Calculated properties

In2Ga5P7 (R3m), uniaxial strain ε = +1.5% along [0001]
functional: GGA-PBEsol
atomic volume: 21.8 A^3/atom

MgCu7S5Se3 (P3m1)
functional: r²SCAN
atomic volume: 18.9 A^3/atom

Sr3Al3Ge2NbO14 (P321), at the lattice parameters of Sr3Ga3Ge2NbO14
functional: GGA-PBEsol
calculated band-gap energy: 3.80 eV

β-silver gallium oxide, under biaxial strain of +1% in the (100) plane
functional: B1WC
calculated band-gap energy: 1.57 eV
experimental value: unstrained AgGaO2 (Pna21): band gap = 2.2 eV (powder)

MgCu2In2S5 (P1), P1 order
functional: r²SCAN
atomic volume: 21.5 A^3/atom

C4H6N2S2Sn (Pmmn), at 4 GPa
functional: r2SCAN+D3(BJ)
calculated band-gap energy: 3.77 eV

C26H26S2 (P-1), at 3 GPa
functional: rVV10
remark: doubtful: the cell isn't fully relaxed
lowest optical phonon frequency at Γ (imaginary shown as negative): 76.80 cm⁻¹

InTe2 (P-3m1), under biaxial strain of +1% in the (10-10) plane
functional: HSE
calculated band-gap energy: 0.00 eV